Relaxed structures from a DFT study of Re on Ga's site in GaN (P63mc)

They can include metastable forms, forms that only their symmetry keeps from distorting, and reference structures, such as a clean host or a free molecule. Many lattices were held, and may come from another functional.

A supercell with the defect (35 Ga, 36 N and 1 Re atoms, charge +2, net moment 2 μB), relaxed in r2SCAN:
72
Lattice="9.567 0 0 4.7835 8.2853 0 0 0 10.3854" pbc="T T T"
Ga 3.242 1.866 0.021
Ga 6.325 1.866 0.021
Ga 4.783 4.602 0.002
Ga 7.923 4.636 0.022
Ga 11.21 4.636 0.021
Ga 6.382 7.305 0.022
Ga 12.751 7.304 0.022
Ga 9.567 7.364 0.013
N 9.567 1.841 1.898
N 3.191 1.843 1.957
N 6.376 1.843 1.957
N 4.783 4.603 1.952
N 7.969 4.603 1.957
N 11.164 4.603 1.957
N 6.377 7.362 1.957
N 9.567 7.364 1.958
N 12.756 7.362 1.957
Ga 1.638 0.895 2.618
Ga 4.783 0.913 2.61
Ga 7.928 0.895 2.617
Ga 3.196 3.686 2.61
Ga 6.37 3.686 2.61
Ga 9.567 3.733 2.618
Ga 4.783 6.435 2.61
Ga 7.978 6.447 2.61
Ga 11.155 6.447 2.61
N 1.591 0.922 4.553
N 4.783 0.919 4.555
N 7.975 0.922 4.553
N 3.19 3.683 4.555
N 6.376 3.683 4.555
N 9.567 3.678 4.553
N 4.783 6.442 4.555
N 7.973 6.444 4.555
N 11.16 6.444 4.555
Ga 3.197 1.847 5.186
Ga 6.37 1.847 5.186
Ga 9.567 1.841 5.183
Ga 4.783 4.603 5.195
Ga 7.963 4.606 5.186
Ga 11.17 4.606 5.186
Ga 6.376 7.355 5.186
Ga 9.567 7.364 5.193
Ga 12.757 7.354 5.186
N 3.193 1.843 7.149
N 6.374 1.843 7.149
N 7.968 4.605 7.149
N 11.166 4.605 7.149
N 6.377 7.359 7.149
N 9.567 7.364 7.149
N 12.756 7.359 7.149
N 9.567 1.841 7.166
N 4.783 4.602 7.15
Ga 1.613 0.909 7.714
Ga 7.954 0.909 7.714
Ga 9.567 3.703 7.715
Ga 4.783 0.915 7.774
Ga 3.193 3.684 7.779
Ga 6.373 3.685 7.779
Ga 4.783 6.438 7.779
Ga 7.977 6.446 7.774
Ga 11.157 6.446 7.774
N 1.591 0.921 9.746
N 4.783 0.913 9.737
N 7.975 0.921 9.746
N 3.187 3.681 9.741
N 6.379 3.681 9.741
N 9.567 3.679 9.747
N 4.783 6.445 9.741
N 7.979 6.447 9.737
N 11.155 6.447 9.737
Re 9.567 1.841 10.334

A supercell with the defect (95 Ga, 96 N and 1 Re atoms, charge +2, net moment 2 μB), relaxed in r2SCAN:
192
Lattice="12.756 0 0 6.378 11.047 0 0 0 15.5782" pbc="T T T"
Ga 6.378 1.845 0.001
Ga 3.255 1.869 0.022
Ga 9.501 1.868 0.022
Ga 4.797 4.611 0.002
Ga 7.96 4.611 0.001
Ga 11.107 4.648 0.022
Ga 14.407 4.646 0.022
Ga 6.379 7.351 0.002
Ga 9.565 7.364 0.001
Ga 12.756 7.373 0.005
Ga 15.948 7.363 0.001
Ga 7.984 10.057 0.021
Ga 11.169 10.123 0.006
Ga 14.344 10.123 0.006
Ga 17.529 10.056 0.022
N 12.755 1.84 1.895
N 3.191 1.843 1.958
N 6.377 1.841 1.953
N 9.563 1.843 1.959
N 4.783 4.602 1.954
N 7.973 4.602 1.954
N 11.158 4.603 1.958
N 14.353 4.603 1.958
N 6.378 7.364 1.954
N 9.566 7.363 1.953
N 12.756 7.363 1.956
N 15.946 7.363 1.953
N 7.972 10.122 1.957
N 11.161 10.126 1.956
N 14.351 10.126 1.956
N 17.54 10.122 1.958
Ga 1.64 0.893 2.621
Ga 4.795 0.914 2.609
Ga 7.959 0.914 2.609
Ga 11.114 0.893 2.621
Ga 3.199 3.687 2.615
Ga 6.378 3.683 2.603
Ga 9.557 3.687 2.615
Ga 12.755 3.734 2.62
Ga 4.784 6.443 2.603
Ga 7.971 6.443 2.603
Ga 11.16 6.457 2.609
Ga 14.352 6.456 2.609
Ga 6.378 9.194 2.615
Ga 9.578 9.197 2.609
Ga 12.756 9.205 2.604
Ga 15.934 9.197 2.609
N 1.59 0.923 4.55
N 12.757 3.676 4.549
N 4.783 0.921 4.556
N 7.975 0.921 4.556
N 11.167 0.923 4.55
N 3.19 3.682 4.558
N 6.379 3.682 4.553
N 9.569 3.682 4.558
N 4.784 6.444 4.553
N 7.974 6.445 4.553
N 11.163 6.443 4.555
N 14.351 6.443 4.555
N 6.379 9.207 4.558
N 9.567 9.207 4.556
N 12.757 9.206 4.554
N 15.947 9.207 4.556
Ga 3.195 1.844 5.203
Ga 6.379 1.844 5.2
Ga 9.563 1.844 5.203
Ga 12.757 1.841 5.208
Ga 4.788 4.605 5.199
Ga 7.97 4.605 5.199
Ga 11.158 4.606 5.203
Ga 14.356 4.606 5.203
Ga 6.379 7.361 5.199
Ga 9.566 7.364 5.2
Ga 12.757 7.367 5.2
Ga 15.948 7.364 5.2
Ga 7.974 10.121 5.203
Ga 11.164 10.126 5.2
Ga 14.35 10.126 5.2
Ga 17.54 10.121 5.203
N 3.186 1.84 7.153
N 6.377 1.841 7.151
N 9.568 1.84 7.154
N 12.755 1.841 7.156
N 4.783 4.602 7.151
N 7.972 4.603 7.151
N 11.163 4.601 7.153
N 14.348 4.601 7.153
N 6.377 7.364 7.151
N 9.566 7.364 7.151
N 12.755 7.364 7.151
N 15.945 7.364 7.151
N 7.972 10.128 7.153
N 11.161 10.126 7.151
N 14.35 10.126 7.151
N 17.539 10.128 7.153
Ga 1.596 0.919 7.793
Ga 4.785 0.919 7.788
Ga 7.97 0.919 7.788
Ga 11.159 0.919 7.793
Ga 3.191 3.683 7.788
Ga 6.377 3.682 7.79
Ga 9.564 3.683 7.788
Ga 12.755 3.684 7.793
Ga 4.783 6.444 7.789
Ga 7.972 6.444 7.79
Ga 11.161 6.446 7.788
Ga 14.35 6.446 7.788
Ga 6.378 9.203 7.788
Ga 9.569 9.204 7.789
Ga 12.755 9.205 7.789
Ga 15.942 9.204 7.788
N 4.785 0.921 9.746
N 7.972 0.921 9.746
N 3.191 3.684 9.747
N 6.379 3.683 9.746
N 9.566 3.685 9.747
N 4.784 6.445 9.746
N 7.973 6.445 9.746
N 11.162 6.446 9.746
N 14.351 6.446 9.746
N 6.379 9.205 9.747
N 9.569 9.206 9.746
N 12.757 9.207 9.745
N 15.944 9.206 9.746
N 1.596 0.921 9.757
N 11.161 0.921 9.757
N 12.756 3.684 9.757
Ga 3.198 1.846 10.371
Ga 6.378 1.844 10.378
Ga 9.558 1.846 10.371
Ga 12.756 1.842 10.367
Ga 4.787 4.606 10.379
Ga 7.97 4.606 10.379
Ga 11.155 4.61 10.372
Ga 14.358 4.61 10.371
Ga 6.378 7.362 10.379
Ga 9.566 7.365 10.379
Ga 12.756 7.368 10.378
Ga 15.947 7.365 10.378
Ga 7.975 10.118 10.372
Ga 11.164 10.126 10.378
Ga 14.349 10.126 10.378
Ga 17.538 10.118 10.371
N 3.195 1.845 12.343
N 6.377 1.842 12.34
N 9.559 1.845 12.342
N 4.783 4.603 12.34
N 7.971 4.603 12.341
N 11.155 4.607 12.344
N 14.356 4.606 12.343
N 6.377 7.363 12.341
N 9.565 7.364 12.34
N 12.755 7.365 12.34
N 15.945 7.363 12.34
N 7.972 10.119 12.343
N 11.161 10.126 12.34
N 14.349 10.126 12.34
N 17.538 10.118 12.343
N 12.754 1.84 12.365
Ga 1.616 0.908 12.905
Ga 11.138 0.907 12.904
Ga 12.755 3.707 12.905
Ga 4.791 0.916 12.969
Ga 7.962 0.916 12.969
Ga 3.197 3.687 12.972
Ga 6.377 3.683 12.974
Ga 9.557 3.687 12.972
Ga 4.783 6.444 12.974
Ga 7.971 6.444 12.974
Ga 11.16 6.454 12.97
Ga 14.35 6.454 12.969
Ga 6.377 9.196 12.972
Ga 9.575 9.2 12.969
Ga 12.755 9.206 12.974
Ga 15.935 9.2 12.969
N 1.594 0.925 14.941
N 4.785 0.915 14.932
N 7.971 0.915 14.932
N 11.16 0.921 14.941
N 3.191 3.684 14.935
N 6.379 3.68 14.934
N 9.568 3.683 14.936
N 12.759 3.679 14.941
N 4.782 6.446 14.934
N 7.975 6.446 14.934
N 11.167 6.448 14.931
N 14.346 6.448 14.932
N 6.379 9.207 14.936
N 9.573 9.208 14.931
N 12.756 9.206 14.934
N 15.939 9.207 14.931
Re 12.753 1.839 15.522

A supercell with the defect (35 Ga, 36 N and 1 Re atoms, charge +2, net moment 2 μB), relaxed in HSE06 with r2SCAN's correction to the forces for the k-mesh:
72
Lattice="9.5511 0 0 4.7755 8.2715 0 0 0 10.3603" pbc="T T T"
Ga 3.24 1.867 0.023
Ga 6.316 1.868 0.023
Ga 4.778 4.598 0.004
Ga 7.911 4.631 0.023
Ga 11.196 4.631 0.023
Ga 6.373 7.294 0.023
Ga 12.734 7.294 0.023
Ga 9.553 7.355 0.014
N 9.549 1.836 1.889
N 4.773 4.593 1.95
N 3.183 1.838 1.955
N 6.363 1.838 1.954
N 7.954 4.594 1.954
N 11.143 4.593 1.954
N 6.364 7.347 1.954
N 9.548 7.35 1.955
N 12.733 7.347 1.955
Ga 1.634 0.891 2.61
Ga 4.773 0.91 2.605
Ga 7.912 0.891 2.61
Ga 3.189 3.679 2.605
Ga 6.358 3.678 2.605
Ga 9.549 3.726 2.61
Ga 4.773 6.423 2.605
Ga 7.963 6.435 2.605
Ga 11.134 6.435 2.605
N 1.592 0.923 4.543
N 4.778 0.92 4.546
N 7.965 0.923 4.543
N 3.188 3.679 4.547
N 6.369 3.679 4.547
N 9.554 3.675 4.543
N 4.778 6.434 4.547
N 7.963 6.436 4.546
N 11.145 6.436 4.546
Ga 3.194 1.846 5.174
Ga 6.362 1.846 5.174
Ga 9.553 1.84 5.167
Ga 4.778 4.597 5.184
Ga 7.952 4.601 5.174
Ga 11.155 4.601 5.174
Ga 6.368 7.345 5.174
Ga 12.738 7.345 5.174
Ga 9.553 7.355 5.182
N 3.185 1.838 7.134
N 6.361 1.838 7.134
N 9.549 1.836 7.149
N 4.773 4.593 7.136
N 7.953 4.595 7.134
N 11.144 4.595 7.135
N 6.364 7.345 7.134
N 9.548 7.35 7.135
N 12.732 7.345 7.134
Ga 1.608 0.907 7.692
Ga 7.939 0.907 7.692
Ga 9.548 3.695 7.692
Ga 4.773 0.912 7.756
Ga 3.186 3.677 7.761
Ga 6.36 3.677 7.761
Ga 4.773 6.426 7.761
Ga 7.961 6.434 7.756
Ga 11.136 6.434 7.756
N 1.587 0.926 9.727
N 4.778 0.915 9.717
N 7.971 0.926 9.727
N 3.185 3.678 9.721
N 6.372 3.678 9.721
N 9.553 3.669 9.727
N 4.778 6.437 9.721
N 7.967 6.439 9.717
N 11.14 6.439 9.717
Re 9.554 1.84 10.307

A supercell with the defect (35 Ga, 36 N and 1 Re atoms, charge +2, net moment 2 μB), relaxed in PBEsol with r2SCAN's correction to the forces for the k-mesh:
72
Lattice="9.5416 0 0 4.7708 8.2633 0 0 0 10.3637" pbc="T T T"
Ga 3.237 1.865 0.025
Ga 6.311 1.865 0.025
Ga 4.774 4.593 0.006
Ga 7.905 4.628 0.025
Ga 11.185 4.627 0.025
Ga 6.368 7.288 0.025
Ga 9.545 7.348 0.015
Ga 12.721 7.288 0.025
N 9.538 1.833 1.886
N 4.768 4.588 1.95
N 3.18 1.836 1.955
N 6.356 1.836 1.955
N 7.945 4.589 1.955
N 11.132 4.588 1.955
N 6.357 7.339 1.955
N 9.539 7.342 1.955
N 12.72 7.339 1.955
Ga 1.629 0.891 2.612
Ga 4.768 0.908 2.607
Ga 7.907 0.891 2.612
Ga 3.185 3.674 2.607
Ga 6.351 3.675 2.607
Ga 9.538 3.718 2.612
Ga 4.768 6.416 2.607
Ga 7.955 6.429 2.607
Ga 11.122 6.428 2.607
N 1.59 0.922 4.544
N 4.774 0.919 4.547
N 7.957 0.922 4.545
N 3.185 3.676 4.547
N 6.362 3.676 4.547
N 9.544 3.671 4.544
N 4.774 6.428 4.547
N 7.956 6.43 4.547
N 11.134 6.43 4.547
Ga 3.191 1.845 5.177
Ga 6.356 1.845 5.177
Ga 9.544 1.839 5.173
Ga 4.773 4.593 5.187
Ga 7.945 4.597 5.177
Ga 11.144 4.597 5.177
Ga 6.362 7.338 5.177
Ga 9.544 7.348 5.185
Ga 12.726 7.338 5.177
N 3.182 1.837 7.135
N 6.353 1.837 7.135
N 4.768 4.588 7.137
N 7.943 4.591 7.135
N 11.134 4.59 7.135
N 6.358 7.336 7.135
N 9.539 7.342 7.136
N 12.72 7.336 7.135
N 9.539 1.833 7.153
Ga 1.607 0.904 7.699
Ga 7.929 0.904 7.699
Ga 9.539 3.693 7.698
Ga 4.768 0.911 7.76
Ga 3.182 3.673 7.765
Ga 6.353 3.673 7.766
Ga 4.768 6.419 7.765
Ga 7.953 6.427 7.76
Ga 11.125 6.427 7.76
N 1.593 0.921 9.727
N 4.774 0.914 9.717
N 7.955 0.921 9.727
N 3.182 3.674 9.722
N 6.366 3.675 9.722
N 9.545 3.675 9.726
N 4.774 6.431 9.722
N 7.962 6.434 9.717
N 11.128 6.433 9.717
Re 9.545 1.839 10.302
